Within PBE, orthorhombic KCuTiSe3 (space group Cmcm) is found to have an average volume per atom of 23.4 Å³/atom.
Within r²SCAN, orthorhombic CaVO3 (space group Pnma) is found to have an average volume per atom of 10.7 Å³/atom.
Within r²SCAN, orthorhombic Na3GaSiO5 (space group Pna2_1) is found to have an average volume per atom of 12.9 Å³/atom.
As measured, BaNiF4 (Cmc21) has a volume of 14.59 Å³/atom (296 K, diffraction). monoclinic BaNiF4 (barium nickel fluoride) (space group C2/c) was studied in r2SCAN+U, where its average volume per atom equals 14.4 Å³/atom.
Within r²SCAN, hexagonal ZrCuSn (space group P6_3mc) is found to have an average volume per atom of 18.8 Å³/atom.
Experimentally, Cs2WBr6 (Fm-3m) has a volume of 34.34 Å³/atom (diffraction). Within r2SCAN+rVV10, tetragonal Cs2WBr6 (cesium hexabromotungstate(IV)) (space group I4/mmm) is found to have an average volume per atom of 33.6 Å³/atom.
When NdNiO2 (P4/mmm) is measured, the volume is 12.61 Å³/atom (diffraction). Within r2SCAN+U, tetragonal NdNiO2 (space group P4/mmm) is found to have an average volume per atom of 12.7 Å³/atom.
Within r²SCAN, trigonal Ag3Co(CN)6 (silver hexacyanocobaltate) (space group P-31m) is found to have an average volume per atom of 17.8 Å³/atom.
Within r2SCAN+rVV10, tetragonal YFeB (space group P4/nmm) is found to have an average volume per atom of 15.7 Å³/atom.
orthorhombic CrOF (space group Pnma) was studied in r2SCAN+U, where its average volume per atom equals 11.1 Å³/atom.
tetragonal GeAs (germanium arsenide) (space group I4mm) was studied in r2SCAN+D4, where its average volume per atom equals 20.1 Å³/atom.
Within r2SCAN+rVV10, tetragonal Na2CdSnSe4 (space group I-42m) is found to have an average volume per atom of 30.1 Å³/atom.